Computed values

| formula | space group | system | functional | remark | volume [Å³/atom] | experimental value |
|---|---|---|---|---|---|---|
| O8Pb3Zr | C222, orthorhombic | - | SevenNet-l3i5 (machine-learned potential) | - | 16.3 | - |
| selenium | C2/m, monoclinic | external pressure of 3 GPa | rVV10 | doubtful: it relaxed to a cell whose proportions differ from the given one's by over 8% | 25.3 | Se (P21/c) at ambient pressure: volume 30.13 Å³/atom (diffraction) |
| IrPdSc2 | Cmmm, orthorhombic | - | TM | - | 17.1 | - |
| IrPt | Pm-3m, cubic | - | DFT-PBEsol | - | 14.8 | - |
| Al2BGaN4 | I-4, tetragonal | - | AM05 | - | 9.4 | - |
| Ag2NiO4Pt | P2/m, monoclinic | uniaxial [010] strain of +3% | DFT-HSE06 | - | 13.1 | - |
| AuCo2Hf | P4/mmm, tetragonal | - | BEEF-vdW | - | 14.6 | - |
| NbS | P-6m2 | +2% biaxial strain in the (10-10) plane | MS-B86bl | - | 15.8 | unstrained NbS (P-6m2): volume 15.55 Å³/atom (diffraction) |
| SrMgAgBi | F-43m | - | DFT (LDA) | - | 25.3 | - |
| TaNb3Au2 | Amm2 | - | DFT-PBEsol | - | 17.2 | - |
| NiSiTa | F-43m, cubic | - | DFT-r2SCAN | - | 14.9 | - |
| MgPdInSn | P3m1 | - | DFT-HSE06 | - | 23.1 | - |
| AsI6Li2Tl | R-3, rhombohedral | uniaxial [0001] strain of +1% | WC | - | 36.4 | - |
| F6VZn | P312, trigonal | - | r2SCAN+rVV10 | - | 11.3 | - |
| AlAuCaMg | Cmc21, orthorhombic | - | DFT-r2SCAN | - | 21.8 | - |
| cubic BaFeO3 | Pm-3m, cubic | - | PET-OMat-S (machine-learned potential) | - | 13.1 | BaFeO3 (R3m): volume 13.08 Å³/atom (293 K, diffraction) |
| Al2NP | R3m, rhombohedral | -1.2% isotropic strain within the (0001) plane | rev-vdW-DF2 | - | 15.0 | - |
| beryllium selenide | P42/mnm, tetragonal | - | DFT-r2SCAN | - | 18.0 | - |
| AlCoMoNi | Pmmm | - | SevenNet-0 (machine-learned potential) | - | 12.8 | - |
| Br6SnZr | R-3, rhombohedral | - | DFT-PBEsol | - | 31.3 | - |
| BeCuSb | R-3m, rhombohedral | - | DFT-r2SCAN | - | 17.4 | - |
| Al4AsNP2 | Amm2, orthorhombic | - | DFT-PBEsol | - | 18.0 | - |
| LuZr3 | Pmm2, orthorhombic | - | r2SCAN+D3(BJ) | - | 24.1 | - |
| AlBaCu2 | R-3m, rhombohedral | - | AM05 | - | 22.4 | - |
| Sr2CdI6 | P-31m | - | PET-OMat-S+D3(BJ) (machine-learned potential) | - | 41.9 | - |
| Ga4Mn | Im-3m, cubic | +2% isotropic strain within the (001) plane | r2SCAN+rVV10 | - | 17.6 | - |
| InIrMgZr | F-43m, cubic | - | DFT-HSE06 | - | 17.8 | - |
| La2S2Te | P-3m1 | - | optB88-vdW | - | 30.7 | - |
| AlCZr2 | C2/m, monoclinic | - | PET-OMAD-S (machine-learned potential) | - | 16.9 | - |
| ZrTiN2O | C2/m | - | DFT-PBEsol | - | 12.0 | - |
| GaPd2Sr | R-3m, rhombohedral | - | DFT-r2SCAN | - | 22.0 | - |
| CaLaMg2 | Fm-3m, cubic | - | PET-OMAD-S (machine-learned potential) | - | 30.1 | - |